Task: estimate the DFT-r2SCAN result for TaZn<sub>3</sub> (Fm-3m) (no spin).
Answer: volume 14.9 Å³/atom

Task: estimate the DFT-r2SCAN result for AlHf<sub>3</sub>N<sub>5</sub> (C2/m).
Answer: volume 12.4 Å³/atom

Measurements on Be2C (Fm-3m) find a volume of 6.77 Å³/atom (diffraction).
Task: estimate the DFT-r2SCAN result for antifluorite beryllium carbide.
Answer: volume 6.7 Å³/atom

Q: What does r2SCAN+rVV10 give for CaPb<sub>3</sub>OSe<sub>3</sub> (P4/mmm)?
A: The volume is 26.0 Å³/atom.

Task: estimate the r2SCAN+rVV10 result for MgGeBi2 (R3m).
Answer: volume 29.0 Å³/atom

Q: What does DFT-r2SCAN give for CuMoO3 (P21/m)?
A: The volume is 13.3 Å³/atom.

Q: What does DFT-r2SCAN give for NaLiTi<sub>2</sub>H<sub>2</sub>F<sub>12</sub> (C2/c)?
A: The volume is 12.5 Å³/atom.

As measured, YPO4 (I41/amd) has a volume of 11.94 Å³/atom (diffraction).
Q: What does r2SCAN+rVV10 give for xenotime yttrium phosphate?
A: The volume is 11.9 Å³/atom.

Q: What does r2SCAN+U give for HfV<sub>2</sub>O<sub>5</sub> (P2<sub>1</sub>/c)?
A: The volume is 11.0 Å³/atom.

Q: What does r2SCAN+U give for TiSi2O5 (C2/m)?
A: The volume is 15.2 Å³/atom.

Q: What does DFT-r2SCAN give for TiSnSi (Pm)?
A: The volume is 22.1 Å³/atom.

Q: What does r2SCAN+rVV10 give for V<sub>4</sub>SiAs<sub>4</sub> (P4/mmm)?
A: The volume is 16.4 Å³/atom.